Computed values

revPBE+D3(BJ) gives a neutral O interstitial in CsKBr2 (space group R-3m) (28-atom cell, from the pure elements) (remark: doubtful: it includes the strain energy of another functional's geometry) an E_form of 0.96 eV. DFT-LDA gives the (100) FeCoNi surface (space group No. 107) (t_film = 3.7 Å) (remark: doubtful: it includes the strain energy of another functional's geometry) a surface energy per unit area of 3.25 J m-2. revPBE gives the (111) surface of NaTl-type LiZn (space group Fd-3m) (7.1 Å film) (remark: doubtful: it includes the strain energy of another functional's geometry) a surface energy per unit area of 0.85 J m-2. GGA-PBEsol predicts that a thin (110)-oriented layer of Cr2Al (approx. thickness 8 Å, Si instead of the outermost Al) has an electron work function of 4.78 eV. GGA-PBE gives Ta12Ga3Ge (space group No. 202) a formation enthalpy of -0.09 eV/atom. modified Tersoff (force field) predicts that a neutral Si vacancy in diamond cubic Si (space group Fd-3m) (32-atom cell, from the pure elements) has an E_form of 2.82 eV. Measurements on Si (Fd-3m) find a vacancy formation energy of 4 eV (single crystal, approximate value, deduced from VH4 complex concentration, quenching of hydrogen-doped samples). RPBE predicts that the (10-10) ReRu surface (space group No. 166) (t_film = 6.3 Å) has a calculated band gap of 0.00 eV. optB88-vdW predicts that the (001) GeSiO4 surface (space group No. 4) (t_film = 21.4 Å) has an electron affinity χ of 5.73 eV. GGA-PBEsol gives the (11-20) Al2CS surface (space group No. 160) (t_film = 3.4 Å) a surface energy per unit area of 0.79 J m-2. GGA-PBEsol predicts that the (010) delta-CsPbI3 surface (t_film = 7.1 Å) has a surface energy per unit area of 0.18 J m-2. HSE06@PBE gives the (11-20) Pb2SSe surface (space group No. 166) (t_film = 8.5 Å) an electron affinity χ of 3.27 eV. DFT-LDA predicts that a (111) film of W (about 7 Å thick) has an electron work function of 4.56 eV. revPBE gives the (11-20) NiPt surface (space group No. 166) (t_film = 4.0 Å) a density of states within about 0.2 eV of the Fermi energy of 1.801 states/eV per atom, a spin polarization near the Fermi level of -77.28 % and a largest single-site spin moment (m_max) of 0.965 Bohr magnetons. PET-OMat-S (machine-learned potential) predicts that the (110) surface of Pb2TeS (space group P4/mmm) (12.6 Å film) has a surface energy per unit area of 0.03 J m-2. revTPSS gives the (11-20) surface of Cd2PI (space group P3m1) (8.7 Å film) (remark: doubtful: it includes the strain energy of another functional's geometry) a surface energy per unit area of 0.18 J m-2. MACE-MPA-0 (machine-learned potential) predicts that LaNiBP (space group No. 129) has a lowest optical phonon frequency at Γ (imaginary shown as negative) of 65.42 cm⁻¹. r2SCAN meta-GGA predicts that Pb substituting for In in In2GaAlO6 (space group P-6m2) (1 in 6) (remark: doubtful: it includes the strain energy of another functional's geometry) has an energy of substitution of 2.96 eV. GGA-PBEsol gives Na incorporated on the K sublattice in KLaF4 (space group No. 31) (1 out of 4) an a-axis length of 3.812 Å, a cell parameter along the b axis of 6.756 Å, a unit cell dimension c of 7.288 Å, an average distance from the dopant site to its 5 nearest neighbors of 2.370 Å and a change in average atomic volume of -2.647 %. HSE06@PBE predicts that a sheet of MoSSe (space group Cm) (2 layers) (remark: doubtful) has an electron affinity χ of 3.49 eV. WC gives WMo7N8 (space group No. 25) a density of states within about 0.4 eV of the Fermi energy of 0.409 states/eV per atom. GGA-PBE gives Ge2HfSiN4O2 (space group P1) (remark: doubtful: the cell and its end members may not have kept one structure) a mixing enthalpy with respect to Cm GeSiN2O and Cm GeHfN2O of 25.17 meV atom⁻¹. HSE06@PBE gives the (11-20) Li2HCl surface (space group No. 166) (t_film = 11.6 Å) a calculated smallest direct gap of 4.764 eV. GGA-PBEsol predicts that the (100) Mg3RuC4 surface (space group No. 71) (t_film = 6.8 Å) has an electron work function of 3.63 eV. GGA-PBEsol gives the (100) rutile SnO2 surface (t_film = 7.2 Å) an E_vac − E_VBM of 8.00 eV. Experiment gives SnO2 (rutile, P42/mnm) an ionisation energy of 8.5 eV.